MgCaO2 (Pmn21) / DFT-PBEsol / incompressibility: 102 GPa
AlAsIn$_{3}$P$_{3}$ (#39) / HSE06@PBE / calculated band gap: 1.62 eV
O$_{4}$SiSn (#9), -0.5% [100] uniaxial strain / DFT-PBE / atomic volume: 21.5 Å³ per atom
Br$_{5}$CsIPdRb (#44) / rSCAN (remark: doubtful) / reciprocal of the direction-averaged inverse hole effective mass: 0.971 m0
orthorhombic dinickel silicide / DFT-r2SCAN / near-Fermi-level density of states (DOS, window half-width ≈ 0.4 eV): 0.397 states/eV per atom
Ge$_{2}$Pt$_{6}$Si (#189), -1% [1$\bar{1}$00] uniaxial strain / DFT-PBE / calculated band gap: 0.00 eV
CdSeTeZn (#25) / B3LYP / calculated E$_{g}$^dir: 1.617 eV
rock-salt scandium monosulfide (#225), +2% (001) biaxial strain, out-of-plane dimension fixed / MACE-MPA-0 (machine-learned potential) / energy relative to the unstrained structure: 11.38 meV/atom / avg. in-plane stress (+ = tension): 4.759 GPa
InSnBr3 (Pnma) / DFT (LDA) / m$_{e}$*: 0.30 m0
Al$_{3}$Hg$_{5}$ (#5) / DFT (LDA) / average Hg-site bond length (12 nearest neighbors): 3.170 Å
B2 nickel monosilicide / DFT-PBE / incompressibility: 174 GPa [measured: NiSi (Pnma): bulk modulus = 165 GPa (powder, 300 K, synchrotron X-ray diffraction in a diamond anvil cell)]
Al$_{8}$Cu$_{3}$Ir (#21), +1.5% (010) biaxial strain / PET-OMAD-S (machine-learned potential) / atomic volume: 15.0 Å³ per atom